Within r²SCAN, Hf2PdSi2 (Immm) (at 1.5 GPa) is found to have a longest distance from Si to its first shell of neighbours of 2.418 Å and a change in volume of -0.862 %.
Ca2LaNbO6 (R3) (-2% biaxial strain in the (0001) plane) was studied in r²SCAN, where its energy relative to the unstrained cell equals 9.189 meV/atom and its mean in-plane stress, positive in tension equals -5.171 GPa.
Within r²SCAN, Sr2AlBiO6 (I4/m) is found to have a mean electron mass of 0.38 electron masses.
Within LDA, beryllium dicarbide (P4_2/mnm) (remark: without LO-TO splitting) is found to have a top optical phonon of 1973 cm⁻¹.
Ba2Cu3S5 (Cmmm) (+3% biaxial strain in the (001) plane) was studied in r²SCAN, where its computed band gap equals 0.0 eV.
MgAu5As (P4/mmm) (on the lattice of MgPt5As) was studied in HSE06 (remark: without LO-TO splitting), where its top optical phonon equals 301 cm⁻¹.
Within PBEsol, Fr2Rb3KH6 (Cm) is found to have a shear modulus (Hill average) of 8.61 GPa, a Young's modulus (Hill average) of 20.73 GPa, a highest zone-centre vibration of the computed cell of 729.7 cm⁻¹, an energy of mixing from FrK2H3 and FrRb2H3 in the P-3m1 structure of 1.451 meV/atom, a Poisson's ratio (Hill average) of 0.204 and a longitudinal speed of sound in a polycrystal of 2.472 km/s.
ZrTiPd (P4/nmm) was studied in EAM (force field) (remark: doubtful: it relaxed to a cell whose proportions differ from the given one's by over 8%), where its elastic constant C44 equals 66.34 GPa, its Poisson's ratio (Hill average) equals 0.404, its longitudinal speed of sound in a polycrystal equals 4.858 km/s, its transverse speed of sound in a polycrystal equals 1.954 km/s and its elastic Debye temperature equals 246.9 K.
Within r²SCAN, Y3NiAl3Ge2 (P-62m) is found to have an energy of formation of -0.8 eV per atom.
CsAgAsCl6 (C2) (-0.5% uniaxial strain along [001]) was studied in LDA, where its computed band gap equals 0.0 eV.
Within PBEsol+U, MgZn2CdS2Se2 (Pm) is found to have an energy of mixing from MgCd3S2Se2 and MgZn3S2Se2 in the Pm structure of -2.564 meV/atom.
beta-elemental tin (I4_1/amd) (-2% biaxial strain in the (110) plane) was studied in PBEsol, where its lowest optical phonon at the zone centre (negative if imaginary) equals 42.92 cm⁻¹, its electron-phonon coupling constant λ equals 0.697 and its electrons' mean free path at 300 K equals 10.11 nm. As measured, unstrained Sn (I41/amd) has an electron–phonon coupling constant of 0.72 (inversion of superconducting tunnelling spectra).
anticotunnite dilithium sulfide (-0.5% biaxial strain in the (100) plane) was studied in r²SCAN, where its energy relative to the unstrained cell equals 0.228 meV/atom and its mean in-plane stress, positive in tension equals -0.518 GPa.
Within HSE12, Ni2PbO4 (Fd-3m) is found to have a largest spin moment on one atom of 1.762 μB.
Within r²SCAN, BaSr3Li3AgAs4 (Cm) is found to have a volume of 25 Å³ per atom.
HfSn2GeO8 (Cmm2) was studied in PBEsol, where its volume equals 12 Å³ per atom.